With optB88-vdW, we obtain for ordered Ba$_2$Zn$_2$Si$_{0.5}$Ge$_{0.5}$Pb (space group #44) a ΔH$_f$ of -0.5 eV atom⁻¹.
Calculations on LaZnAs (space group #194) with optB88-vdW yield a ΔH$_f$ of -0.8 eV atom⁻¹.
With r²SCAN+rVV10, we obtain for SnZnS$_2$ (space group #160) a ΔH$_f$ of -0.6 eV atom⁻¹.
Calculations on ordered Ga$_{0.8}$In$_{0.2}$Sb (space group #44) with PET-OMAD-S (machine-learned potential) yield a ΔH$_f$ of -0.1 eV atom⁻¹.
Calculations on ScGa2 (space group P6/mmm) with optB88-vdW (remark: doubtful: it includes the strain energy of another functional's geometry) yield a ΔH$_f$ of -0.5 eV atom⁻¹.
Calculations on ScPdGa (space group Cmcm) with DFT-PBEsol yield a ΔH$_f$ of -0.8 eV atom⁻¹.
Calculations on SrRu$_2$Si$_2$ (space group #139) with DFT-HSE06 yield a ΔH$_f$ of -0.8 eV atom⁻¹.
Calculations on WNiP (space group P-62m) with MACE-MPA-0 (machine-learned potential) yield a ΔH$_f$ of -0.4 eV atom⁻¹.
Calculations on Rb3VSe4 (space group I-43m) with DFT-r2SCAN yield a ΔH$_f$ of -1.2 eV atom⁻¹.
With DFT (LDA), we obtain for Ca$_4$SnAs (space group #123) a ΔH$_f$ of -0.8 eV atom⁻¹.
With DFT-r2SCAN, we obtain for Ca$_3$La$_3$AsP$_2$S$_3$ (space group #8) a ΔH$_f$ of -2.1 eV atom⁻¹.
With r²SCAN+SOC, we obtain for CaCuZn (space group #74) a ΔH$_f$ of -0.2 eV atom⁻¹.
Calculations on Al2S2Se (space group C2/m) with PET-MAD-S 1.6+D3(BJ) (machine-learned potential) yield a ΔH$_f$ of -1.2 eV atom⁻¹.
Calculations on BaAl$_2$Se$_2$Te$_2$ (space group #66) with DFT-r2SCAN yield a ΔH$_f$ of -1.3 eV atom⁻¹.
With DFT-HSE06, we obtain for Mg2RuInGa2 (space group C2/m) a ΔH$_f$ of -0.2 eV atom⁻¹.
Calculations on NaBaBi (space group #129) with DFT-PBEsol yield a ΔH$_f$ of -0.8 eV atom⁻¹.
With DFT-PBEsol, we obtain for Mg$_2$TeF$_2$ (space group #139) a ΔH$_f$ of -2.3 eV atom⁻¹.
With DFT-HSE06, we obtain for SrRhZn (space group P4/nmm) (remark: doubtful: it includes the strain energy of another functional's geometry) a ΔH$_f$ of -0.4 eV atom⁻¹.
With DFT (LDA), we obtain for Pd$_3$PtGe$_4$ (space group #6) (remark: doubtful: it includes the strain energy of another functional's geometry) a ΔH$_f$ of -0.5 eV atom⁻¹.
With MACE-MPA-0+D3(BJ) (machine-learned potential), we obtain for ordered MgGe$_{0.5}$Si$_{0.5}$N$_2$ (space group #82) a ΔH$_f$ of -1.0 eV atom⁻¹.
With DFT-r2SCAN, we obtain for Ti$_6$Al$_3$CN$_2$ (space group #12) a ΔH$_f$ of -1.1 eV atom⁻¹.
With DFT-HSE06, we obtain for CaSc2Te3 (space group P-3m1) a ΔH$_f$ of -1.4 eV atom⁻¹.
With DFT-PBEsol, we obtain for Au$_2$HgSiTe$_4$ (space group #121) a ΔH$_f$ of 0.0 eV atom⁻¹.
Calculations on Ba$_2$Ag$_2$S$_2$Se (space group #12) with N12 yield a ΔH$_f$ of -1.1 eV atom⁻¹.
Calculations on TiPt$_3$S$_6$Te$_2$ (space group #156) with r²SCAN+D3(BJ) yield a ΔH$_f$ of -0.3 eV atom⁻¹.
Calculations on Rb$_2$SnBrCl$_3$I$_2$ (space group #42) with DFT-HSE06 yield a ΔH$_f$ of -1.4 eV atom⁻¹.
Calculations on Hf$_2$SnN (space group #166) with PET-MAD-S 1.6 (machine-learned potential) yield a ΔH$_f$ of -1.1 eV atom⁻¹.
Calculations on Rb$_2$AuCuTe$_2$ (space group #12) with SOGGA11 yield a ΔH$_f$ of -0.6 eV atom⁻¹.
Calculations on ZrNbRuN$_3$ (space group #182) with DFT (LDA) yield a ΔH$_f$ of -1.0 eV atom⁻¹.
Calculations on La$_3$CuNi (space group #63) with DFT-r2SCAN yield a ΔH$_f$ of -0.1 eV atom⁻¹.
Calculations on Pd$_2$In$_3$ (space group #164) with DFT-PBEsol yield a ΔH$_f$ of -0.5 eV atom⁻¹. In experiments on it, the formation enthalpy is -276.2 kJ/mol (powder, 320 K, liquid-tin solution calorimetry).
Calculations on Cd$_4$Hg$_3$S$_6$Se (space group #160) with DFT (LDA) (remark: doubtful: it includes the strain energy of another functional's geometry) yield a ΔH$_f$ of -0.5 eV atom⁻¹.